Relaxed structures from a DFT study of interstitial P in LiTaO3 (R3c)

They can include metastable forms and reference structures, such as a clean host or a free molecule. Learned potentials proposed many of the starting structures, and made any amorphous part.

A periodic cell (Li16O48PTa16, charge +2, net moment 1 μB), relaxed in DD-RSH-CAM with forces of up to 0.17 eV/Å left:
81
Lattice="5.1374 -8.8982 0 -5.1374 -8.8982 0 -5.1374 -2.9661 -9.201" pbc="T T T"
Ta -7.422 -10.402 -8.663
Ta -5.186 -14.785 -8.508
Ta -5.17 -5.923 -8.514
P -5.166 -18.426 -8.371
Ta -2.78 -10.417 -8.444
O -4.21 -19.575 -7.863
O -1.655 -15.026 -7.551
O -4.569 -13.233 -7.563
O -7.137 -8.86 -7.58
O -2.287 -8.793 -7.561
O -4.592 -4.339 -7.581
O -4.109 -15.977 -7.492
O -6.783 -15.063 -7.522
O -6.748 -11.691 -7.502
O -4.356 -10.578 -7.513
O -1.667 -11.598 -7.43
O -4.226 -7.135 -7.445
Li -2.646 -4.42 -6.977
Li -2.667 -13.367 -6.943
Li -5.185 -8.849 -6.807
Li -5.112 -17.234 -6.474
Ta -2.543 -16.28 -6.219
Ta -5.159 -11.873 -6.156
Ta -0.067 -11.916 -6.169
Ta -2.661 -7.385 -6.179
O -3.632 -17.536 -5.277
O -0.564 -10.309 -5.276
O -3.527 -3.167 -5.285
O -3.141 -14.764 -5.211
O -6.153 -13.19 -5.219
O -0.979 -13.18 -5.189
O -3.53 -12.097 -5.227
O -5.782 -10.346 -5.199
O -3.623 -8.682 -5.181
O -6.083 -7.657 -5.247
O -1.02 -7.612 -5.213
O -3.251 -5.848 -5.201
Li -2.615 -19.251 -4.662
Li -5.146 -5.997 -4.675
Li -5.136 -14.876 -4.647
Li -2.573 -10.352 -4.634
Ta -2.555 -13.356 -3.883
Ta -5.175 -8.906 -3.87
Ta -0.027 -8.901 -3.88
Ta -2.526 -4.424 -3.945
O -1.944 -11.8 -2.969
O -1.652 -9.128 -2.974
O 0.603 -7.329 -2.998
O -1.971 -2.886 -2.96
O -1.666 -17.975 -2.917
O -1.553 -14.615 -2.864
O -4.189 -13.531 -2.917
O 0.961 -13.486 -2.903
O -4.159 -10.18 -2.898
O 0.997 -10.159 -2.922
O -4.59 -7.348 -2.907
O -1.555 -5.704 -2.933
Li -2.637 -16.308 -2.404
Li -2.621 -7.432 -2.432
Li -5.168 -11.805 -2.297
Li -0.013 -11.779 -2.27
Ta 0.133 -14.687 -1.69
Ta 0.057 -5.873 -1.671
Ta -2.57 -10.412 -1.629
Ta 2.567 -10.387 -1.614
O -3.312 -6.189 -0.807
O -0.62 -13.238 -0.664
O -0.931 -10.59 -0.664
O -3.095 -8.843 -0.696
O -0.833 -7.309 -0.651
O 1.667 -6.191 -0.703
O -0.937 -1.71 -0.674
O -3.576 -11.658 -0.61
O 1.551 -11.636 -0.629
O 1.962 -8.834 -0.62
O -0.596 -4.421 -0.626
O -0.867 -16.143 -0.372
Li -4.962 -9.112 -0.11
Li 0.073 -9.043 -0.077
Li 2.573 -4.465 -0.001
Li -2.549 -4.412 -0.016

A periodic cell (Li16O48PTa16, charge +1), relaxed in DD-RSH-CAM with forces of up to 0.21 eV/Å left:
81
Lattice="5.1374 -8.8982 0 -5.1374 -8.8982 0 -5.1374 -2.9661 -9.201" pbc="T T T"
Li -5.04 -11.953 -9.168
Ta -7.443 -10.363 -8.677
P -5.36 -18.518 -8.55
Ta -5.189 -14.825 -8.506
Ta -5.193 -5.904 -8.487
Ta -2.621 -10.421 -8.445
O -4.271 -19.462 -7.868
O -1.713 -15.018 -7.57
O -7.119 -8.844 -7.574
O -4.573 -4.293 -7.606
O -4.167 -16.096 -7.512
O -6.803 -15.069 -7.529
O -4.582 -13.29 -7.535
O -6.738 -11.652 -7.512
O -4.27 -10.642 -7.528
O -2.513 -8.721 -7.491
O -1.665 -11.716 -7.431
O -4.307 -7.045 -7.341
Li -7.747 -13.307 -6.96
Li -2.681 -13.372 -6.927
Li -5.11 -8.875 -6.86
Li 0.029 -8.563 -6.479
Ta -2.558 -16.291 -6.217
Ta -0.054 -11.917 -6.168
Ta -5.132 -11.847 -6.175
Ta -2.658 -7.374 -6.154
O -3.621 -17.56 -5.258
O -0.573 -10.281 -5.317
O -3.517 -3.137 -5.292
O -3.157 -14.755 -5.232
O -6.157 -13.16 -5.233
O -0.965 -13.167 -5.178
O -3.515 -12.094 -5.225
O -5.757 -10.326 -5.208
O -6.114 -7.649 -5.23
O -0.99 -7.626 -5.221
O -3.251 -5.807 -5.184
O -3.616 -8.66 -5.117
Li -5.151 -14.846 -4.658
Li -2.585 -19.244 -4.627
Li -2.57 -10.351 -4.626
Li -5.141 -5.983 -4.607
Ta -2.548 -13.357 -3.882
Ta -5.168 -8.893 -3.859
Ta -0.022 -8.889 -3.865
Ta -2.526 -4.419 -3.926
O -1.959 -11.781 -2.967
O -1.647 -9.118 -2.956
O 0.621 -7.337 -2.979
O -1.964 -2.868 -2.96
O -1.682 -17.984 -2.922
O -1.531 -14.603 -2.901
O -4.175 -13.526 -2.91
O 0.99 -13.481 -2.885
O -4.169 -10.166 -2.865
O 0.978 -10.183 -2.926
O -4.567 -7.328 -2.939
O -1.505 -5.691 -2.949
Li -2.599 -7.388 -2.456
Li -2.575 -16.285 -2.35
Li -0.02 -11.831 -2.269
Li -0.047 -2.902 -2.289
Ta 0.151 -14.719 -1.639
Ta -2.561 -10.406 -1.605
Ta 2.535 -10.374 -1.602
Ta 0.093 -5.876 -1.646
O -3.238 -6.169 -0.85
O -0.662 -13.192 -0.725
O -3.109 -8.831 -0.676
O 1.715 -6.191 -0.719
O -0.957 -1.722 -0.677
O -0.899 -16.324 -0.643
O 1.541 -11.659 -0.621
O -3.584 -11.644 -0.585
O -0.939 -10.57 -0.632
O 1.943 -8.853 -0.608
O -0.82 -7.286 -0.633
O -0.559 -4.421 -0.602
Li -4.968 -9.148 -0.181
Li -2.568 -13.336 -0.021
Li -2.542 -4.41 -0.037

A periodic cell (Li16O48PTa16, charge -2, net moment 1 μB), relaxed in DD-RSH-CAM with forces of up to 0.13 eV/Å left:
81
Lattice="5.1374 -8.8982 0 -5.1374 -8.8982 0 -5.1374 -2.9661 -9.201" pbc="T T T"
Li -7.656 -7.434 -9.172
Ta -5.127 -14.723 -8.514
Ta -2.628 -10.436 -8.496
Ta -5.085 -5.912 -8.52
Ta -7.677 -10.315 -8.367
Li -5.105 -17.707 -7.932
O -4.387 -19.763 -7.767
O -6.886 -8.666 -7.736
O -4.055 -15.999 -7.584
O -6.71 -15.024 -7.486
O -1.549 -15.013 -7.497
O -4.494 -13.277 -7.469
O -1.914 -8.853 -7.537
O -4.075 -7.201 -7.487
O -6.737 -11.655 -7.406
O -1.654 -11.679 -7.435
O -4.192 -10.547 -7.439
O -4.538 -4.511 -7.373
Li -5.114 -8.823 -6.968
Li -2.537 -13.382 -6.852
Li -2.601 -4.435 -6.806
Ta -2.56 -16.278 -6.236
Ta -5.119 -11.856 -6.188
Ta -0.031 -11.754 -6.167
Ta -2.471 -7.472 -6.223
P -3.419 -18.458 -5.908
Li -5.075 -5.851 -5.573
O -3.152 -14.609 -5.367
O -5.977 -7.614 -5.276
O -1.007 -13.165 -5.231
O -6.161 -13.116 -5.166
O -5.638 -10.332 -5.159
O -3.501 -8.688 -5.19
O -0.898 -7.607 -5.159
O -3.131 -5.933 -5.218
O -3.601 -3.349 -5.157
O -3.537 -12.06 -5.137
O -0.857 -10.477 -5.025
Li -5.045 -14.751 -4.659
O -3.39 -16.861 -4.485
Li -2.667 -10.404 -4.519
Li -7.324 -10.689 -4.348
Ta 0.085 -8.945 -4.042
Ta -2.522 -13.37 -3.939
Ta -5.098 -8.815 -3.929
Ta -2.626 -4.542 -3.87
O -4.2 -13.713 -2.969
O -1.539 -18.069 -2.917
O -1.604 -14.688 -2.879
O -1.974 -11.892 -2.871
O -4.079 -10.165 -2.933
O 1.044 -10.176 -2.859
O -1.563 -9.164 -2.87
O -1.615 -5.77 -2.854
O -1.945 -2.958 -2.901
Li -2.692 -16.405 -2.753
O 0.944 -13.546 -2.807
O -4.469 -7.4 -2.809
O 0.417 -7.538 -2.595
Li -5.096 -11.945 -2.354
Li -0.015 -11.82 -2.338
Li -2.493 -7.483 -2.191
Ta -0.046 -14.838 -1.61
Ta 2.616 -10.404 -1.586
Ta -2.561 -10.332 -1.638
Ta -0.002 -5.947 -1.575
Li -0.03 -8.801 -1.067
O -0.88 -10.61 -0.675
O -0.594 -4.332 -0.672
O -3.538 -11.663 -0.599
O 1.608 -11.653 -0.602
O -3.104 -8.852 -0.613
O 1.974 -8.859 -0.621
O -0.894 -1.645 -0.59
O -1.027 -16.09 -0.546
O -0.612 -13.333 -0.534
O -1.1 -7.179 -0.547
O 1.571 -6.129 -0.513
O -3.651 -6.152 -0.438
Li -5.057 -8.818 -0.117
Li -2.562 -13.353 -0.022

A periodic cell (Li16O48PTa16, charge -3), relaxed in DD-RSH-CAM:
81
Lattice="5.1374 -8.8982 0 -5.1374 -8.8982 0 -5.1374 -2.9661 -9.201" pbc="T T T"
Li -7.614 -7.441 -9.128
Ta -5.141 -14.719 -8.505
Ta -2.617 -10.434 -8.48
Ta -5.088 -5.909 -8.497
Ta -7.756 -10.34 -8.336
O -4.444 -19.969 -7.998
Li -5.09 -17.683 -7.926
O -6.927 -8.664 -7.682
O -4.088 -15.988 -7.544
O -1.555 -15.05 -7.511
O -6.726 -15.021 -7.481
O -4.502 -13.267 -7.474
O -1.899 -8.856 -7.532
O -4.074 -7.229 -7.503
O -6.743 -11.673 -7.403
O -1.667 -11.66 -7.395
O -4.201 -10.546 -7.433
O -4.531 -4.576 -7.289
Li -5.138 -8.831 -7.006
Li -2.507 -13.391 -6.924
Li -2.588 -4.456 -6.785
Ta -2.603 -16.335 -6.195
Ta -5.132 -11.854 -6.177
Ta 0.06 -11.676 -6.241
Ta -2.484 -7.475 -6.21
P -3.492 -18.574 -5.99
Li -5.087 -5.791 -5.577
O -3.066 -14.532 -5.457
O -6.133 -13.148 -5.162
O -0.952 -13.083 -5.179
O -3.533 -8.696 -5.191
O -6.014 -7.621 -5.243
O -0.932 -7.623 -5.152
O -3.131 -5.954 -5.197
O -3.552 -12.023 -5.111
O -5.677 -10.339 -5.145
O -3.548 -3.378 -5.14
O -0.827 -10.45 -5.042
Li -4.915 -14.846 -4.652
Li -2.622 -10.368 -4.521
O -3.531 -16.573 -4.441
Li -2.261 -1.737 -4.313
Ta 0.132 -8.939 -4.05
Ta -2.479 -13.353 -4.005
Ta -5.116 -8.824 -3.919
Ta -2.595 -4.531 -3.872
O -4.171 -13.78 -2.982
O -1.565 -18.047 -2.903
O -1.571 -14.659 -2.899
O -1.971 -11.886 -2.866
O -4.106 -10.165 -2.915
O 1.088 -10.198 -2.879
O -1.577 -9.198 -2.93
O -1.915 -2.961 -2.885
O 0.975 -13.551 -2.788
O -4.48 -7.417 -2.781
O -1.61 -5.792 -2.841
Li -2.711 -16.332 -2.73
O 0.38 -7.624 -2.483
Li -0.009 -11.82 -2.409
Li -5.063 -11.982 -2.34
Li -2.467 -7.512 -2.207
Ta -2.536 -10.342 -1.663
Ta -0.055 -14.816 -1.615
Ta 2.612 -10.411 -1.568
Ta -0.009 -5.966 -1.57
Li -0.047 -8.766 -0.938
O -0.864 -10.596 -0.674
O -3.037 -8.822 -0.685
O -0.572 -4.329 -0.673
O -1.07 -16.079 -0.587
O 1.615 -11.666 -0.58
O -3.538 -11.64 -0.591
O 1.973 -8.89 -0.577
O -0.892 -1.637 -0.574
O -0.629 -13.317 -0.535
O -1.123 -7.124 -0.479
O 1.57 -6.139 -0.502
O 1.445 -15.032 -0.389
Li -5.036 -8.804 -0.402
Li 2.546 -4.45 -0.023
